Computed values

Cd2HgTe3 (Pm); DFT (r2SCAN); mean distance from Hg to its 4 nearest neighbours 2.848 Å
CrB-type YGe(100) slab, thickness t = 8.6 Å; DFT (PBE); density of states within about 0.2 eV of the Fermi level 0.902 states/eV per atom
A15 Nb3Ge (Pm-3n); DFT (PBE) (remark: doubtful); density of states within about 0.4 eV of the Fermi level 1.056 states/eV per atom
LiYGa4 (P-6m2); DFT (PBE); lattice constant a 4.365 Å; lattice constant c 6.901 Å [measured: a = 4.317, c = 6.872 Å (diffraction)]
Ti6TaVC4 (Cm), W-on-Ti substitution (site 4 of 4), on 1 of 12 sublattice sites; DFT (r2SCAN); substitution energy 1.07 eV
Hf2CN (C2/m); optB86b-vdW (remark: doubtful: the average over energy may be far from the value at the Fermi level itself, and can even change the other way); density of states within about 0.4 eV of the Fermi level 0.270 states/eV per atom
ordered Hf0.5Zr0.5N (P4/mmm), H-on-N substitution (next to 2 Hf and 4 Zr), on 1 of 16 sublattice sites; DFT (PBEsol); density of states within about 0.4 eV of the Fermi level 0.309 states/eV per atom
In3AsSb2 (P-3m1), neutral As-on-In antisite (next to 6 Sb), 24-atom supercell, referenced to the pure elements; DFT (PBEsol); formation energy 0.14 eV
ordered Zr0.5Ti0.5Se2 (P2/m), neutral Ti self-interstitial, 24-atom supercell, referenced to the pure elements; PET-OMat-S (machine-learned potential) (remark: doubtful: it includes the strain energy of another functional's geometry); formation energy -1.69 eV
ZrSiGeO6 (P2); MACE-MPA-0 (machine-learned potential); highest zone-centre vibration of the computed cell 978.6 cm⁻¹
Si6Ge3CSn2 (P1), Sb-on-Ge substitution (next to 1 Ge, 1 Si and 2 Sn), on 1 of 12 sublattice sites; DFT-LDA; calculated gap between filled and empty levels 0.000 eV
Sn3GeSi2 (Imm2), (010) surface, 4.3 Å film, hydrogen-capped; revPBE; electron affinity 3.62 eV